Within LDA+SOC, L12 Fe3Ge (-0.8% biaxial strain parallel to (001)) is found to have a near-Fermi-level density of states (DOS, window half-width ≈ 0.2 eV) of 0.945 states/eV per atom, a maximum local spin moment of 2.112 Bohr magnetons and a maximum absolute site-resolved orbital moment m_orb of 0.071 Bohr magnetons. In experiments on unstrained Fe3Ge (Pm-3m), the ordered moment is 2.2 μB (for Fe, magnetization and Mossbauer spectroscopy).